Calculated properties

Within vdW-DF, MnAuNiIn (F-43m) (+2.25% shear strain between [110] and [001]) is found to have a net spin moment of 1.0 μB per atom.

Within HSE03, a two-dimensional crystal of Sc2Se2Te (under an in-plane biaxial strain of +1.5%) is found to have an electron affinity χ of 4.6 eV.

Within SevenNet-l3i5 (machine-learned potential), RuSrS3 (#221) is found to have an average volume per atom of 22 Å³ per atom.

NbTaTiN3 (#15) was studied in r²SCAN, where its density ρ equals 9.727 g/cc, its average nearest-neighbor distance equals 2.129 angstrom, its unit-cell parameter a equals 5.356 angstrom, its length of lattice vector b equals 9.209 angstrom, its unit-cell edge length c equals 5.322 angstrom and its cell angle beta (conventional cell) equals 108.9 degrees.

Within PBE+D3(BJ), BiSbSeTe2 (#160) (+2.4% strain along the [0001] axis, no transverse cell relaxation) is found to have an average nearest-neighbor distance of 3.024 angstrom, a distance from bismuth to the closest atom in its first coordination shell of 3.048 angstrom and a longest Bi bond length in the first coordination shell of 3.081 angstrom.

Within HSE06@PBE, K4CdP2 (R-3m) (+3% uniaxial strain along [0001]) is found to have a computed band gap of 1.6 eV.

A two-dimensional crystal of Sn2ZrS5Se was studied in PBE, where its IP equals 6.5 eV.

In6AlPAs6 (Cm) was studied in SevenNet-0+D3(BJ) (machine-learned potential), where its isotropic shear modulus μ (Hill approximation) equals 19.05 GPa, its modulus of elasticity (Hill average) equals 51.06 GPa, its Hill-averaged Poisson ratio equals 0.340, its hardness (Vickers, empirical estimate) equals 2.877 GPa, its longitudinal wave speed c_L in a polycrystal equals 3.868 km s⁻¹ and its polycrystalline transverse sound velocity equals 1.904 km s⁻¹.

Within rev-vdW-DF2, Cr2PBr2I (#25) (antiferromagnetic order between adjacent (010) planes) is found to have a DOS within ~0.2 eV of E_F of 0.435 states/eV per atom, a near-E_F spin polarization of -15.06 %, a largest atomic spin magnetic moment of 2.907 μB and a ΔE vs. ferromagnetic start of 92.14 meV per Cr atom.

Within r²SCAN, Ni4Co2FeMn (#25) is found to have a DOS within ~0.2 eV of E_F of 0.606 states/eV per atom, a near-E_F spin polarization of -53.48 % and a largest atomic spin magnetic moment of 3.417 μB.

Within PBE, CuLiCl2 (#166) is found to have a computed band gap of 1.8 eV.

TiPt6Si2 (#174) ((0001) in-plane biaxial strain of -3%) was studied in rSCAN, where its DOS within ~0.2 eV of E_F equals 0.216 states/eV per atom, its ΔE vs. the undeformed cell equals 17.65 meV atom⁻¹ and its mean in-plane normal stress in the tension-positive convention equals -6.236 GPa.

Within MACE-MPA-0+D3(BJ) (machine-learned potential), Ga3Al5As8 (P3m1) (P3m1 order with 38% unlike pairs) is found to have a formation enthalpy of -0.4 eV atom⁻¹.

As measured, unstrained MnB2 (P6/mmm) has a volume of 7.92 Å³/atom (diffraction). MnB2 (#191) ((0001) in-plane biaxial strain of +0.75%) was studied in PBEsol, where its average volume per atom equals 8 Å³ per atom.

Within MACE-MPA-0+D3(BJ) (machine-learned potential), Sc2GeSiO7 (#8) is found to have a lowest zone-center optical phonon frequency (negative if imaginary) of 92.02 cm-1.

In experiments on SiC (phase not stated), the Poisson's ratio is 0.16 (ceramic, hot-pressed), the Knoop hardness is 2500 kgf/mm² (CVD), the longitudinal speed of sound is 12099 m/s (ceramic) and the transverse speed of sound is 7.27 km/s. 2H-SiC (#186) (initial structure: wurtzite) was studied in non-SCC DFTB (tight binding), where its elastic tensor component C44 equals 163.2 GPa, its total energy with respect to the P63mc structure equals 12.11 meV atom⁻¹, its Hill-averaged Poisson ratio equals 0.137, its hardness (Vickers, empirical estimate) equals 28.22 GPa, its longitudinal wave speed c_L in a polycrystal equals 11.87 km s⁻¹ and its polycrystalline transverse sound velocity equals 7.699 km s⁻¹.

Within MACE-MPA-0+D3(BJ) (machine-learned potential), PbCdO2 (#99) (remark: without LO-TO splitting) is found to have a highest optical phonon frequency at Γ of 453 cm-1.

SnSiC2 (P-4m2) was studied in HSE06, where its computed band gap equals 2.0 eV.

BiAuCo2 (#4) (under 4 GPa) was studied in PBEsol, where its net spin moment equals 0.7 μB per atom.

Within AM05, LaBiAl2O6 (P42/mcm) (remark: doubtful: it includes the strain energy of another functional's geometry) is found to have a formation enthalpy of -2.7 eV atom⁻¹.

Within GLLB-SC, ordered Sn0.5Ge1.5SiN4 (#6) is found to have a m_e* of 0.30 m_e.

Experimentally, ZrSrO3 (Pnma) has a formation enthalpy of -1767.3 kJ/mol (298 K). Within PBEsol, orthorhombic perovskite ZrSrO3 (#62) is found to have a formation enthalpy of -3.4 eV atom⁻¹.

In the lab, unstrained Si3N4 (phase not stated) shows a density of 3.18 g/cm³ (whiskers). Within PBEsol, willemite-II Si3N4 (#220) ((111) in-plane biaxial strain of -2.4%) is found to have a unit-cell parameter a of 6.379 angstrom, a density ρ of 3.592 g/cc, an average nearest-neighbor distance of 1.721 angstrom, a distance from nitrogen to the closest atom in its first coordination shell of 1.717 angstrom, a longest N bond length in the first coordination shell of 1.738 angstrom and a strain along the (111) plane normal of 1.164 %.

Measurements on Se (P3221) find a volume of 27.26 Å³/atom (diffraction). trigonal Se (#154) was studied in PBE (remark: doubtful), where its average volume per atom equals 30 Å³ per atom.

Within LDA, ordered Na0.5Li2.5P (#156) is found to have a lowest zone-center optical phonon frequency (negative if imaginary) of 118.3 cm-1.

SiSn (Cm) was studied in GFN1-xTB (tight binding), where its average volume per atom equals 19 Å³ per atom.

SnPbCs2I6 (#26) ((001) in-plane biaxial strain of -0.75%) was studied in PET-OMAD-S+D3(BJ) (machine-learned potential), where its ΔE vs. the undeformed cell equals 0.313 meV atom⁻¹ and its mean in-plane normal stress in the tension-positive convention equals -0.171 GPa.

BaAu2Se2 (I4/mmm) was studied in PET-OMat-S (machine-learned potential) (remark: without LO-TO splitting), where its highest optical phonon frequency at Γ equals 146 cm-1.

Measurements on unstrained Ga2O3 (β, C2/m) find a smallest direct gap of 4.9 eV (ARPES). Within r²SCAN, β-Ga2O3 (#12) (-1% [010] uniaxial strain) is found to have a computed minimum direct energy gap of 2.675 eV.

Within LDA, Ti2N (#164) is found to have a computed band gap of 0.0 eV.

Within r²SCAN, ZnInAlO4 (Imma) is found to have a unit-cell parameter a of 5.907 angstrom, a length of lattice vector b of 6.127 angstrom, a unit-cell edge length c of 8.585 angstrom, a density ρ of 5.797 g/cc, an average nearest-neighbor distance of 1.971 angstrom and a distance from indium to the closest atom in its first coordination shell of 2.130 angstrom.

Within r²SCAN, CdPbSeTe (#160) (+1.6% strain along the [0001] axis, no transverse cell relaxation) is found to have a lowest zone-center optical phonon frequency (negative if imaginary) of 34.98 cm-1.